L21 Co$_{2}$FeGe | PBEsol+SOC | total magnetic moment per atom: 1.35 μB per atom [experiment: saturation moment per atom 1.425 μB (full-Heusler)]